{"compound": "rhombohedral C1 N1 Na1 O1", "space_group": "#160", "system": "+2.4% biaxial strain in the (0001) plane", "method": "HSEsol", "theoretical direct gap E_g,dir [eV]": 6.043}
{"compound": "BN", "space_group": "F-43m", "system": "-2% biaxial strain in the (111) plane", "method": "non-SCC DFTB (tight binding)", "hole effective mass (harmonic mean over directions) [m_e]": 0.602, "elastic strain energy [meV/atom]": 12.50, "direction-averaged in-plane stress σ_ip (positive for tension) [GPa]": -16.72}
{"compound": "NaH", "space_group": "Fm-3m", "method": "DFT (PBE)", "highest Γ-point phonon frequency of the simulation cell [cm⁻¹]": 839.6, "ν (Hill average)": 0.175, "polycrystalline longitudinal sound velocity [km/s]": 5.901, "shear sound speed (polycrystalline) [km/s]": 3.702, "Debye temperature from elastic constants [K]": 501.9}
{"compound": "rock-salt ScAs", "space_group": "Fm-3m", "method": "DFT (PBEsol)", "remark": "without LO-TO splitting", "top zone-centre optical mode [cm⁻¹]": 248}
{"compound": "rock-salt NaBr", "method": "MACE-MPA-0 (machine-learned potential)", "atomic volume [Å3/atom]": 27.6, "experiment": "volume = 26.65 Å³/atom (305 K, diffraction)"}
{"compound": "cubic ordered Cs₀.₂₅K₀.₇₅H", "space_group": "#221", "method": "DFT (PBEsol)", "crystallographic density D_x [g/cm³]": 2.123, "average distance from each atom to its closest neighbor [Å]": 2.919, "unit cell dimension a [Å]": 5.837, "mean bond length at the K site for 6-fold coordination [Å]": 2.919, "mean bond length at the Cs site for 6-fold coordination [Å]": 2.919}
{"compound": "tetragonal Ag1 Co2 Ta1", "space_group": "#123", "method": "r2SCAN meta-GGA", "ΔH_f [eV/atom]": 0.25}
{"compound": "rhombohedral As1 B2 Sb1", "space_group": "#160", "system": "at 8 GPa", "method": "DFT (PBEsol)", "frequency of the lowest Γ-point optical mode (negative values denote imaginary frequencies) [cm⁻¹]": 107.0, "κ_l,avg (300 K) [W/m-K]": 337.8, "phonon thermal conductivity κ_ph in the plane normal to c at 300 K [W/m-K]": 391.4, "κ_L along the c axis at 300 K [W/m-K]": 230.5, "Tr(κ_L)/3 at 300 K with zero isotopic mass variance [W/m-K]": 408.6}
{"compound": "ScInAlN3", "space_group": "P3m1", "method": "DFT-LDA", "G_VRH [GPa]": 136.3, "Hill-averaged Young's modulus [GPa]": 341.2, "elastic tensor component C11 [GPa]": 434.0, "elastic tensor component C12 [GPa]": 143.2, "elastic tensor component C13 [GPa]": 110.5}
{"compound": "tetragonal C2 Hf1 Nb1", "space_group": "#129", "system": "2 + 2 superlattice", "method": "DFT (PBEsol)", "D(E) averaged from about 0.4 eV below to about 0.4 eV above E_F [states/eV per atom]": 0.304, "G_VRH [GPa]": 205.6, "Hill-averaged Young's modulus [GPa]": 496.1, "ν (Hill average)": 0.206, "polycrystalline longitudinal sound velocity [km/s]": 7.248, "shear sound speed (polycrystalline) [km/s]": 4.408}
{"compound": "cubic Mg2 O4 Ti1", "space_group": "#227", "system": "on the lattice of Mg2SiO4", "method": "DFT (PBEsol)", "hole effective mass (harmonic mean over directions) [m_e]": 1.832}
{"compound": "tetragonal Al2 Ti1 W1", "space_group": "#123", "system": "on the lattice of TiCuAl2", "method": "DFT (PBE)", "remark": "doubtful", "Fermi-surface average of v_F [10⁵ m/s]": 3.114}
{"compound": "LuCu2Si2", "space_group": "I4/mmm", "method": "PET-OMAD-S (machine-learned potential)", "G_VRH [GPa]": 58.69, "Hill-averaged Young's modulus [GPa]": 151.1, "elastic tensor component C11 [GPa]": 187.6, "elastic tensor component C12 [GPa]": 61.09, "elastic tensor component C13 [GPa]": 94.74, "elastic tensor component C33 [GPa]": 197.2}
{"compound": "trigonal Ag1 Cu1 Ir1 Ru1", "space_group": "#156", "method": "PET-MAD-S 1.6 (machine-learned potential)", "elastic tensor component C44 [GPa]": 52.45, "ν (Hill average)": 0.296, "polycrystalline longitudinal sound velocity [km/s]": 4.705, "shear sound speed (polycrystalline) [km/s]": 2.533, "Debye temperature from elastic constants [K]": 347.3}
{"compound": "trigonal Al1 Ba1 H1 Si1", "space_group": "#156", "system": "-2.4% uniaxial strain along [0001]", "method": "DFT (PBEsol)", "shear sound speed (polycrystalline) [km/s]": 3.279, "Debye temperature from elastic constants [K]": 396.6}
{"compound": "tetragonal As1 B2 N1", "space_group": "#115", "system": "+2% biaxial strain in the (100) plane", "method": "PBE+D3(BJ)", "atomic volume [Å3/atom]": 9.8}